Simulation summary

ScBiO3 in R3c, rhombohedral by r²SCAN → average volume per atom 13.8 Å³ per atom [measured: ScBiO3 (C2): volume = 13.73 Å³/atom (diffraction)]
Bi2Fe in Pnnm, orthorhombic by r²SCAN → magnetic moment per atom 0.72 μ_B/atom
Pt4Si(112) slab in P4/nmm, tetragonal by r²SCAN → vacuum work function 5.43 eV
Hf2PdH2 in I4/mmm by anisotropic Eliashberg theory in PBEsol → superconducting transition temperature from anisotropic Eliashberg theory 5.0 K